Computed values

- MnTl3Cl5 [I4/mcm]: HISS C33 26.78 GPa, C44 10.26 GPa, largest atomic spin magnetic moment 4.512 Bohr magnetons, Hill-averaged Poisson ratio 0.298, speed of sound (longitudinal, polycrystalline) 2.268 km/s, transverse wave speed cT in a polycrystalline solid 1.218 km/s
- Ag6CaGe2 [P4/mmm]: WC ΔEf -0.2 eV atom⁻¹
- InSnO4 [I-4m2]: r²SCAN cell length a 4.063 Å, lattice parameter c 10.46 Å, calculated density 5.718 g/cc, average nearest-neighbor distance ⟨dNN⟩ 2.062 Å, minimum distance from In to its nearest neighbors 2.110 Å, maximum first-shell bond length around indium 2.252 Å
- luzonite Cu3AsS4: v2-sregTM computed bandgap energy 0.0 eV; vs experimental value: band gap 1.2 eV
- Ag2NaRbSe2 [C2/m]: PET-OMat-S (machine-learned potential) G_VRH 4.30 GPa, Hill-averaged Young's modulus 10.79 GPa, Hill-averaged Poisson ratio 0.256, speed of sound (longitudinal, polycrystalline) 1.890 km/s, transverse wave speed cT in a polycrystalline solid 1.082 km/s, Debye temperature ΘD from the average sound velocity 108.0 K
- Ni2PdFe2Mn [P4mm]: r²SCAN volume per atom 12 Å³/atom
- V2NbS2Se4 [P3m1], moments aligned ferromagnetically: r2SCAN+D3(BJ) (remark: doubtful: it includes the strain energy of another functional's geometry) ΔEf -1.0 eV atom⁻¹
- Ta2Sr2O7 [Cmc21], (001) biaxial strain, ε = +3%: LDA computed lowest direct bandgap 2.634 eV; vs experimental value: unstrained Ta2Sr2O7 (Cmcm): band gap 4.5 eV
- Mg5CuIn [P4/mmm]: MACE-MPA-0 (machine-learned potential) lowest optical phonon frequency at Γ (imaginary shown as negative) 88.61 cm⁻¹
- HgN2 [C2/m], P = 1 GPa: TASK computed bandgap energy 0.7 eV
- K2NiF4-type Ca2GeO4, (100) biaxial strain, ε = -0.75%: PBEsol+D3 hole effective mass (harmonic mean over directions) 1.224 m_0
- SbBr3 [P-31m]: LDA C33 21.85 GPa, C44 5.06 GPa, Hill-averaged Poisson ratio 0.296
- AlZr6Si [P-6m2]: HSE06 DOS within ~0.2 eV of EF 0.437 states/eV per atom
- Se [C2221], ε_[100] = -0.5%, uniaxial: r2SCAN+D3(BJ) (remark: doubtful: it relaxed to a cell whose proportions differ from the given one's by over 8%) volume per atom 29 Å³/atom; vs experimental value: unstrained Se (P21/c): volume 29.25 Å³/atom (150 K, diffraction)
- Cu7Cd [Fm-3m], at 10 GPa: r²SCAN cell length a 7.237 Å, calculated density 9.765 g/cc, average nearest-neighbor distance ⟨dNN⟩ 2.559 Å, minimum distance from Cu to its nearest neighbors 2.559 Å, maximum first-shell bond length around copper 2.559 Å, relative volume change -5.832 %
- In2BSbAs2 [Imm2], uniaxial strain ∥ [100]: +1%, transverse dimensions constant: PBEsol DOS within ~0.2 eV of EF 0.152 states/eV per atom, energy relative to the unstrained structure 0.597 meV per atom, uniaxial stress (tension positive) 0.906 GPa
- ZrTeBrI [R3m]: r2SCAN+D3(BJ) (remark: doubtful: the cell is unstable against strain in DFT) C11 29.61 GPa, C12 95.53 GPa, C13 10.20 GPa, C33 20.98 GPa, C44 5.29 GPa
- AlBiB2O6 [C2], [100], [010] shear strain component = +1.12%: LDA (remark: doubtful) hole effective mass (harmonic mean over directions) 1.924 m_0
- Ti2In2O7 [C2/m], (001) biaxial strain, ε = -2%: r²SCAN energy relative to the unstrained structure 8.006 meV per atom, average in-plane stress (σxx + σyy)/2 (tensile > 0) -4.504 GPa
- Mo7Ta [P4/mmm]: EAM (force field) (remark: without LO-TO splitting) highest-frequency Γ mode without LO–TO splitting 278 cm⁻¹
- Pd2Te3 [R-3m]: optB88-vdW DOS within ~0.2 eV of EF 0.574 states/eV per atom
- IrCoNb2 [Pmn21], (010) biaxial strain, ε = -4.5%: PBEsol volume per atom 15 Å³/atom
- InLaRb2O4 [P2/m], using the Rb2LaYO4 cell parameters: r²SCAN bulk modulus 67 GPa
- NaAg2AlCl6 [R3]: PBEsol computed lowest direct bandgap 2.589 eV